SiGe in P63/mmc was studied in PBEsol (remark: doubtful: it includes the strain energy of another functional's geometry), where its formation enthalpy equals 0.28 eV atom⁻¹.
tetragonal HgS$_{4}$SiZn in I$\bar{4}$ (using the HgZnSiSe$_{4}$ cell parameters) was studied in PBE, where its mean nearest-neighbor separation equals 2.292 Å and its mean S-site bond distance (CN = 3) equals 2.441 Å.
Within LDA, monoclinic intermetallic RuCoAl$_{2}$ in P2$_{1}$ ((100) biaxial strain, ε = +3%) is found to have a cell volume per atom of 12.9 Å³ per atom.
Within SCAN, Co3Ru2Si10 in I4/mmm is found to have a D(E) averaged from about 0.4 eV below to about 0.4 eV above E$_{F}$ of 0.381 states/eV per atom.
Within LDA, rhombohedral GaLaO$_{3}$ is found to have a harmonic mean of the directional hole effective masses of 1.360 mₑ.
rhombohedral gallium aluminum phosphide (GaAlP$_{2}$) in R3m was studied in PBE, where its lowest zone-centre optic mode frequency (negative when imaginary) equals 95.40 cm-1.
orthorhombic tungsten molybdenum oxide (W$_{3}$MoO$_{8}$) in Imm2 was studied in rev-vdW-DF2, where its cell volume per atom equals 11.6 Å³ per atom.
AuCuSnBi in P3m1 was studied in PBE, where its cell volume per atom equals 23.0 Å³ per atom.
As measured, Mg0.5Zn0.5O (alloy) has a band gap of 4.5 eV (film). Within vdW-DF-cx, MgZnO2 in P4/mmm (+1.5% biaxial strain in the (001) plane) is found to have a calculated band-gap energy of 1.46 eV.
Within PBE, orthorhombic intermetallic MnFePtNi$_{5}$ in Pmmm is found to have a formation enthalpy of -0.16 eV atom⁻¹.
When unstrained O3SrZr (Pnma) is measured, the volume is 13.79 Å³/atom (diffraction). Within CHGNet 0.3.0+D3(BJ) (machine-learned potential), tetragonal O$_{3}$SrZr ((001) biaxial strain, ε = -1.2%) is found to have a cell volume per atom of 13.8 Å³ per atom.
trigonal As$_{2}$B$_{2}$InP in P3m1 was studied in MACE-MPA-0 (machine-learned potential), where its bulk modulus B$_{0}$ equals 81 GPa.
Within HSEsol, rhombohedral Sb$_{2}$SnTe$_{4}$ in R$\bar{3}$m is found to have a calculated minimum direct energy gap of 0.249 eV.
monoclinic cadmium zinc sulfide (CdZn$_{3}$S$_{4}$) in Pm ((100) in-plane biaxial strain of -2.4%, no out-of-plane cell relaxation) was studied in PET-OMat-S (machine-learned potential), where its strain energy E$_{s}$ equals 12.18 meV/atom and its half-trace of the in-plane stress tensor (compression negative) equals -3.960 GPa.
Within PET-OMAD-S (machine-learned potential), hexagonal tantalum vanadium nitride (TaVN$_{2}$) in P$\bar{6}$ (under uniaxial strain of +0.75% in the [1$\bar{1}$00] direction) is found to have a cell volume per atom of 10.2 Å³ per atom.
Within PBEsol, tetragonal intermetallic Ru$_{2}$Co$_{3}$Au$_{3}$ in P4mm (under uniaxial strain of -1% in the [100] direction) is found to have a lattice parameter c of 7.430 Å, a density ρ of 14.62 g/cm^3, a mean nearest-neighbor separation of 2.548 Å, a shortest Co nearest-neighbour distance of 2.452 Å, a maximum first-shell Co–neighbour separation r$_{max}$ of 2.793 Å and a mean transverse strain ε$_{trans}$ of 0.424 %.